{"compound": "Cs2PdS2", "space_group": "Cmc2_1, No. 36", "method": "evGW0@r²SCAN", "calculated electronic band gap [eV]": 2.72}
{"compound": "CCl2F3I", "space_group": "Cmce, No. 64", "system": "-2.4% uniaxial strain along [001]", "method": "HSE06+D3(BJ)", "calculated electronic band gap [eV]": 3.42}
{"compound": "Ba2LaTaO6", "space_group": "R-3, No. 148", "system": "-1.5% biaxial strain in the (11-20) plane", "method": "r²SCANh", "remark": "doubtful: the cells may differ in a second way, such as a distortion that only some of them made, so their differences needn't come from the stated change", "calculated electronic band gap [eV]": 4.96}
{"compound": "RuN4", "space_group": "P-1, No. 2", "method": "r²SCAN", "calculated electronic band gap [eV]": 0.00}
{"compound": "InGaN2", "space_group": "R-3m", "method": "evGW0@r²SCAN", "calculated electronic band gap [eV]": 1.34, "expt.": "In0.5Ga0.5N (alloy, wurtzite, P63mc): band gap = 1.75 eV (film, 295 K, optical absorption)"}
{"compound": "HfZr2Pt4Ge4", "space_group": "Immm", "system": "at 2 GPa", "method": "HSE", "calculated electronic band gap [eV]": 0.00}
{"compound": "Zr4PtCu", "space_group": "I422", "system": "-1% biaxial strain in the (100) plane", "method": "HSE", "calculated electronic band gap [eV]": 0.00}
{"compound": "K2FeSe2O6", "space_group": "R-3m", "method": "r²SCAN", "calculated electronic band gap [eV]": 0.98}
{"compound": "VTiSe3Te", "space_group": "Pm, No. 6", "method": "HSE06+D3(BJ)", "calculated electronic band gap [eV]": 0.00}
{"compound": "Ta2Ru5", "space_group": "R-3m", "method": "HSE", "calculated electronic band gap [eV]": 0.00}
{"compound": "CH6F6N3As", "space_group": "R-3m, No. 166", "system": "on the lattice of CH6F6N3P", "method": "r²SCAN+D4", "calculated electronic band gap [eV]": 3.99}
{"compound": "W2CrSe4Te2", "space_group": "P3m1, No. 156", "method": "HSE03", "calculated electronic band gap [eV]": 1.01}
{"compound": "K2Cd", "space_group": "P6/mmm, No. 191", "system": "on the lattice of K2Ag", "method": "r²SCAN", "calculated electronic band gap [eV]": 0.00}
{"compound": "In2AlP2As", "space_group": "P3m1", "system": "-1.6% biaxial strain in the (0001) plane", "method": "r²SCANh", "calculated electronic band gap [eV]": 1.56}
{"compound": "Hf2PdPtGe2", "space_group": "Pmc2_1, No. 26", "system": "on the lattice of Nb2PdPtGe2", "method": "r²SCAN", "calculated electronic band gap [eV]": 0.00}
{"compound": "La3Cu2Sn4", "space_group": "C2/m", "system": "-1% biaxial strain in the (100) plane", "method": "r²SCAN+SOC", "calculated electronic band gap [eV]": 0.00}
{"compound": "Ni3AuAl2", "space_group": "P6/mmm, No. 191", "system": "on the lattice of Ni3AuIn2", "method": "PBEsol+DMFT", "calculated electronic band gap [eV]": 0.00}
{"compound": "BeCd2SeTe2", "space_group": "Imm2, No. 44", "method": "r²SCAN", "calculated electronic band gap [eV]": 1.40}
{"compound": "Sr2BiSbO4BrCl", "space_group": "Pm, No. 6", "method": "rev-vdW-DF2", "calculated electronic band gap [eV]": 3.46}
{"compound": "SiCl3", "space_group": "R-3, No. 148", "system": "-2.4% biaxial strain in the (0001) plane", "method": "HSE06+D3", "calculated electronic band gap [eV]": 6.39}
{"compound": "FeSc2Si2", "space_group": "P4/mbm", "system": "on the lattice of FeTi2Si2", "method": "GGA-PBEsol", "calculated electronic band gap [eV]": 0.00}
{"compound": "CuIn4GaO8", "space_group": "F-43m, No. 216", "method": "GGA-PBEsol", "calculated electronic band gap [eV]": 0.00}
{"compound": "Al4NP2As", "space_group": "Pmm2, No. 25", "method": "HSE", "calculated electronic band gap [eV]": 1.53}
{"compound": "BeAg2SnTe4", "space_group": "P1, No. 1", "method": "GGA-PBEsol", "calculated electronic band gap [eV]": 0.00}